* LaMn2SiN (Cmcm): r2SCAN meta-GGA volume per atom 16.0 A^3/atom
* orthorhombic F6Na2W (#71): r²SCAN+SOC calculated band gap 0.00 eV
* rhombohedral CaO6RuSb2 (#146), -3% uniaxial strain along [0001]: r2SCAN meta-GGA magnetic moment 0.20 μB/atom
* As2WTe3 (P-3m1): r²SCAN+rVV10 density 8.020 g cm⁻³, ⟨d_NN⟩ 2.810 angstrom, lattice parameter a 3.849 angstrom, average W-site bond length (3 nearest neighbors) 2.609 angstrom
* tetragonal tin monosulfide (#129), started as P4/nmm: PET-OMat-S (machine-learned potential) (remark: doubtful: it includes the strain energy of another functional's geometry) formation energy from the elements -0.33 eV/atom [measured: SnS (Pnma): formation enthalpy -100 kJ/mol, or -0.5182 eV/atom (298 K)]
* orthorhombic BaNiPb2 (#63), +1% uniaxial strain along [100]: PET-MAD-S 1.6 (machine-learned potential) volume per atom 28.5 A^3/atom
* trigonal CsF6HgSc (#149): r2SCAN meta-GGA (remark: doubtful: two programs disagree under PBEsol) direction-averaged hole mass m_h (harmonic mean) 6.333 m_0
* rhombohedral BaISbSr (#160): r2SCAN meta-GGA volume per atom 43.3 A^3/atom
* orthorhombic Ge4SSeTe2 (#42): MS-B86bl (remark: doubtful: it includes the strain energy of another functional's geometry) formation energy from the elements -0.05 eV/atom
* Sb2Te3, sheet: DFT (PBEsol) CBM depth below vacuum 4.13 eV
* BiGaO3 (R-3c): MS0 conduction-band effective mass 0.42 m_0
* trigonal Hf4SSe9Ti (#156): DFT-LDA (remark: doubtful: the gap is so narrow that the bands may be crossed or inverted) calculated band gap 0.12 eV
* tetragonal Al3FeMn2 (#123): DFT (PBEsol) density of states within about 0.4 eV of the Fermi energy 0.875 states/eV per atom, maximum site-projected spin moment 2.067 Bohr magnetons, magneto-crystalline anisotropy energy per atom (positive values indicate an easy axis) 0.082 meV per atom, MAE per unit volume (positive for easy-axis anisotropy) 1.074 MJ/m³, m_L (most magnetic element) 0.043 Bohr magnetons
* Mn2FeAs (F-43m): BEEF-vdW (remark: doubtful: it includes the strain energy of another functional's geometry) formation energy from the elements -0.05 eV/atom
* monoclinic Ni3Si4 (#12), -1.2% biaxial strain in the (010) plane: DFT (PBEsol) E(ε) − E(0) 3.472 meV per atom, mean in-plane stress σ_∥ (positive = tensile) -3.804 GPa
* cubic CHf3Mg (#221): r2SCAN meta-GGA density 10.33 g cm⁻³, ⟨d_NN⟩ 2.444 angstrom, lattice parameter a 4.513 angstrom, average Hf-site bond length (2 nearest neighbors) 2.257 angstrom
* triclinic C9H5N (#2), +1.5% biaxial strain in the (001) plane: r²SCAN+rVV10 conduction-band effective mass 2.00 m_0
* CaBPO5 (P3221): MACE-MPA-0 (machine-learned potential) incompressibility 100 GPa
* tetragonal neodymium cuprate (#139): r2SCAN meta-GGA formation energy from the elements -2.76 eV/atom
* tetragonal AuCl4Ga (#82): r2SCAN meta-GGA (remark: without LO-TO splitting) highest phonon wavenumber at q = 0 (without LO–TO splitting) 359 1/cm
* monoclinic B2PbSnTi4 (#10), on the lattice of Ti4C2SnPb: HSE06 hybrid DFT density of states within about 0.2 eV of the Fermi energy 0.206 states/eV per atom
* orthorhombic Ag2AlCu2 (#44): SG4 (remark: doubtful: it includes the strain energy of another functional's geometry) formation energy from the elements -0.03 eV/atom
* orthorhombic CoMoRu6 (#35): r2SCAN meta-GGA lattice parameter a 5.409 angstrom, b 8.505 angstrom, unit-cell parameter c 4.663 angstrom, density 11.79 g cm⁻³, ⟨d_NN⟩ 2.615 angstrom, shortest Ru–neighbor distance in the first coordination shell 2.605 angstrom
* MgCd (R-3m): MACE-MPA-0 (machine-learned potential) volume per atom 22.6 A^3/atom [measured: MgCd (Pmma): volume 21.31 Å³/atom (diffraction)]